Computed values

In experiments on CaFe5As3 (P21/m), the volume is 14.78 Å³/atom (293 K, diffraction). Calculations on CaFe5As3 (P21/m) with r²SCAN yield a cell volume per atom of 15.2 Å^3/atom.